Calculated properties

Q: What does DFT (PBEsol) give for half-Heusler LiZnAs (-2% uniaxial strain along [110])?
A: The total energy per atom referenced to zero strain is 2.704 meV per atom and the uniaxial stress (tension positive) is -2.288 GPa.

Task: estimate the HSE06 hybrid DFT result for Ca2Pd3Si (R-3m) (+1% biaxial strain in the (11-20) plane).
Answer: calculated band-gap energy 0.00 eV

Q: What does DFT (PBEsol) give for NbZrGe2As2 (P4mm)?
A: The elastic modulus C33 is 294.1 GPa, the elastic modulus C44 is 71.02 GPa, the Poisson's ratio (Hill) is 0.230, the polycrystalline longitudinal sound velocity is 5.824 km/s, the transverse wave speed cT in a polycrystalline solid is 3.448 km/s and the θD from elastic constants is 438.2 K.

Q: What does HSE06 hybrid DFT give for MgMnC2O6 (R-3) (-0.5% biaxial strain in the (10-10) plane)?
A: The largest atomic spin magnetic moment is 4.501 Bohr magnetons, the total energy per atom referenced to zero strain is 0.311 meV per atom and the ⟨σ∥⟩ (tension positive) is -1.009 GPa.

Q: What does DFT (PBEsol) give for CdAlSiN3 (P21) (-1.5% biaxial strain in the (100) plane)?
A: The total energy per atom referenced to zero strain is 5.792 meV per atom and the ⟨σ∥⟩ (tension positive) is -5.481 GPa.

Task: estimate the OFR2 result for ordered InP0.5As0.5 (P3m1).
Answer: calculated band-gap energy 0.29 eV

Q: What does r2SCAN0+SOC give for Ba2TlNbO6 (I4/m)?
A: The calculated minimum direct energy gap is 5.256 eV.

Task: estimate the sX-LDA result for ordered Zr0.5Ti0.5PtSi (P-4m2) (-3% biaxial strain in the (001) plane).
Answer: calculated minimum direct energy gap 1.125 eV, total energy per atom referenced to zero strain 23.54 meV per atom and ⟨σ∥⟩ (tension positive) -7.098 GPa

Q: What does HSE06 hybrid DFT give for 3R-MoTe2?
A: The calculated minimum direct energy gap is 1.489 eV.
In experiments on MoTe2 (P63/mmc), the smallest direct gap is 1.06 eV (spectroscopic ellipsometry).

Q: What does WC give for PoO2 (Fm-3m) (+3% biaxial strain in the (001) plane)?
A: The calculated band-gap energy is 1.21 eV.

Q: What does DFT (PBEsol) give for MgLa2Y (I-4m2)?
A: The avg. Fermi velocity vF is 2.791 10⁵ m/s, the Hill-averaged shear modulus GH is 18.66 GPa, the Young's modulus (Voigt–Reuss–Hill average) is 47.43 GPa, the elastic modulus C11 is 47.72 GPa, the elastic modulus C12 is 32.02 GPa and the elastic modulus C13 is 24.46 GPa.

Task: estimate the DFT (PBEsol) result for Pd5ZnSe (P4/mmm).
Answer: enthalpy of formation -0.33 eV per atom